DFT results

Within PBE+D3(BJ), a sheet of WSTe (Pm) (2 layers) (remark: doubtful) is found to have a work function of 3.95 eV.
The (100) face of BaCuGaP$_{2}$ (I$\bar{4}$m2) (5.9 Å slab) was studied in PBE, where its work function equals 3.73 eV.
The (010) surface of CaZrSi2 (Amm2) (10.2 Å film) was studied in r2SCAN, where its work function equals 3.65 eV.
The (111) face of body-centered cubic gold (5.6 Å slab) was studied in PBEsol, where its work function equals 5.41 eV. In the lab, Au (Fm-3m) shows a work function of 5.31 eV ((111) face).